First-principles data

[PBEsol] La6YTh (space group Fm-3m): net magnetic moment μ = 0.00 μB per atom
[Boltzmann equation in PET-MAD, on a structure that the potential relaxed and DFT didn't] monoclinic In₂Se₃ (space group C2/m, monoclinic), temperature: 300: average phonon thermal conductivity at 300 K from Boltzmann transport with an ML potential = 1.21 W/m-K, phonon thermal conductivity in the direction of highest conductivity at 300 K from Boltzmann transport calculations with an ML potential = 2.16 W/m-K, lattice contribution to the thermal conductivity at 300 K, minimized over direction (Boltzmann equation, ML interatomic potential) = 0.54 W/m-K, lattice thermal conductivity anisotropy ratio κ_max/κ_min at 300 K (BTE, machine-learned potential) = 3.99, directionally averaged lattice thermal conductivity κL of the isotopically pure crystal at 300 K from the phonon BTE with an ML potential = 1.21 W/m-K, phonon ⟨Γ/ω⟩ at 300 K (MLIP, BTE) = 4.1 % [expt.: In2Se3 (α): thermal conductivity = 1.05 W/(m K) (300 K)]
[r2SCAN+rVV10] hexagonal ZnTe (space group P6₄22, hexagonal) (remark: without LO-TO splitting): highest phonon wavenumber at q = 0 (without LO–TO splitting) = 198 cm^-1 [expt.: ZnTe (zinc blende, F-43m): highest zone-centre phonon = 177 cm⁻¹ (single crystal, 300 K, off-resonance Raman)]
[r2SCAN+rVV10] orthorhombic BaAuSeF (space group Cmme, orthorhombic): heat of formation = -2.25 eV atom⁻¹
[r²SCAN] double perovskite K₂NaGaF₆: total (electronic + ionic) dielectric constant = 7.1
[HSE06 with spin-orbit coupling] trigonal CdSb₂Po₂I₄ (space group P3m1, trigonal): αR (VBM, HSE06) = 3.90 eV Å, overall single-axis fraction of the CBM spin texture (HSE06) = 50 %, HSE06+SOC band gap indirectness (E_dir − Eg) = 0.01 eV, HSE06 overall share of valence-band-edge spins along a single axis = 50 %, valley splitting Δv of the valence band edge at the HSE06 level = 0.000 meV
[HSE06 with spin-orbit coupling] orthorhombic Sr₂Pb₂TeBr₆ (space group Imm2, orthorhombic): CB-edge spin splitting Δc from HSE06 = 195 meV, HSE06 band gap including spin-orbit coupling = 2.24 eV, VBM spin splitting (HSE06) = 230 meV, HSE06 Rashba coefficient αR at the CBM = 1.09 eV Å, HSE06+SOC band gap indirectness (E_dir − Eg) = 0.13 eV, valley splitting Δv of the valence band edge at the HSE06 level = 230 meV
[r²SCAN] PtGaAl (space group P4/nmm): net magnetic moment μ = 0.00 μB per atom
[r²SCAN] monoclinic CaAlSiN₃ (space group Cm, monoclinic): volume per atom = 11.7 Å³ per atom
[r2SCAN+rVV10] cubic La₃SiBr₃ (space group Pm3̄m, cubic): volume per atom = 32.2 Å³ per atom [expt.: La3SiBr3 (I4132): volume = 32.08 Å³/atom (diffraction)]
[r2SCAN+U] orthorhombic perovskite MgTiO3 (space group Pnma): net magnetic moment μ = 0.00 μB per atom
[anisotropic Eliashberg theory in PBEsol] tetragonal Re₂AlSi (space group P4mm, tetragonal): superconducting transition temperature from anisotropic Eliashberg theory = 0.8 K
[r2SCAN+rVV10] rhombohedral Li₄ZnSi₂ (space group R3̄m, rhombohedral): calculated bandgap energy = 0.00 eV
[r²SCAN] Hf2Si (space group I4/mcm): heat of formation = -0.79 eV atom⁻¹ [expt.: formation enthalpy = -188.3 kJ/mol]
[PBEsol, from the optical spectrum] PdCu2 (space group I4/mmm), wavelength: 850, thickness: 10: plasma frequency ωp of the free electrons = 6.64 eV
[rev-vdW-DF2] monoclinic CaBiS₂I (space group C2/m, monoclinic): calculated density = 5.09 g/cm3, ΔE vs. competing phases = 25 meV atom⁻¹